DFT results

Q: What does hybrid DFT (HSE06) give for tetragonal LaAgSe (lanthanum silver selenide) [P4/nmm]?
A: The calculated electronic band gap is 0.00 eV.

Task: estimate the hybrid DFT (HSE06) result for MgIn7La4Pt2Li2 [P1] (-1.5% biaxial strain in the (001) plane).
Answer: calculated electronic band gap 0.00 eV

Q: What does vdW-DF2 give for Nb2CS2 [R-3m]?
A: The calculated electronic band gap is 0.00 eV.
Experimentally, Nb2CS2 (MXene) has a band gap of 0 eV (a metal, no gap).

Task: estimate the hybrid DFT (HSE06) result for trigonal Cu-Ag compound Cu2Ag7 [P-31m].
Answer: calculated electronic band gap 0.00 eV

Q: What does OFR2 give for NbAuGa [P-6m2]?
A: The calculated electronic band gap is 0.00 eV.

Q: What does DFT (PBEsol) give for orthorhombic NbCr2InB4 (niobium chromium indium boride) [Pmmm] (same cell size and shape as VCr2InB4)?
A: The calculated electronic band gap is 0.00 eV.

Task: estimate the DD-RSH-CAM result for tetragonal Sr3CaS4 (strontium calcium sulfide) [P4/mmm].
Answer: calculated electronic band gap 3.99 eV

Q: What does DFT (PBEsol) give for cubic scandium pyrogermanate [Fd-3m] (same cell size and shape as Sc2Ti2O7)?
A: The calculated electronic band gap is 3.57 eV.

Task: estimate the PBE0@PBE result for hexagonal lanthana [P-3m1] (biaxial ε_∥ = +1%, (11-20) plane).
Answer: calculated electronic band gap 6.42 eV
As measured, unstrained La2O3 (P-3m1) has a band gap of 5.5 eV (optical edge).

Task: estimate the hybrid DFT (HSE06) result for tetragonal BaCu2O2 (barium copper oxide) [I41/amd].
Answer: calculated electronic band gap 2.69 eV

Q: What does revTPSS give for monoclinic Cs4Te3Se [Pm]?
A: The calculated electronic band gap is 1.20 eV.

Q: What does PBEsol0 give for orthorhombic C3H3IO2 [Cmce]?
A: The calculated electronic band gap is 4.41 eV.

Task: estimate the DFT (PBEsol) result for Ir4MgZnTi2 [I4/mmm].
Answer: calculated electronic band gap 0.00 eV

Q: What does HSE06+D3 give for orthorhombic ScSF [Pmmn]?
A: The calculated electronic band gap is 2.73 eV.

Task: estimate the evGW0@PBEsol result for orthorhombic copper aluminum telluride [Fdd2].
Answer: calculated electronic band gap 2.15 eV
In the lab, CuAlTe2 (I-42d) shows a band gap of 2.06 eV (approximate).

Task: estimate the hybrid DFT (HSE06) result for LuPt2Ge2 [I4/mmm].
Answer: calculated electronic band gap 0.00 eV

Q: What does PBEsol0 give for Ca2CdPSb [Cmc21]?
A: The calculated electronic band gap is 1.94 eV.

Q: What does N12 give for rhombohedral Sc3Ti5N8 (scandium titanium nitride) [R-3m] (uniaxial [1-100] strain of -2%)?
A: The calculated electronic band gap is 0.00 eV.

Q: What does hybrid DFT (HSE06) give for RuSn2 [P4/mmm]?
A: The calculated electronic band gap is 0.00 eV.

Task: estimate the hybrid DFT (HSE06) result for hexagonal Mn4AuC2As [P-6m2].
Answer: calculated electronic band gap 0.00 eV

Task: estimate the hybrid DFT (HSE06) result for tetragonal Co-Ni-Ga compound CoNi2Ga [P4/mmm] (biaxial ε_∥ = -2%, (001) plane).
Answer: calculated electronic band gap 0.00 eV

Q: What does DFT (r2SCAN) give for MnPt9Au2 [P4/mmm] (+1.5% biaxial strain in the (100) plane, other dimensions held)?
A: The calculated electronic band gap is 0.00 eV.

Task: estimate the HSEsol result for orthorhombic Ca-Pd-Sn compound CaPdSn2 [Cmcm] (same cell size and shape as BaPdSn2).
Answer: calculated electronic band gap 0.00 eV

Task: estimate the hybrid DFT (HSE06) result for rhombohedral potassium niobium oxide.
Answer: calculated electronic band gap 3.89 eV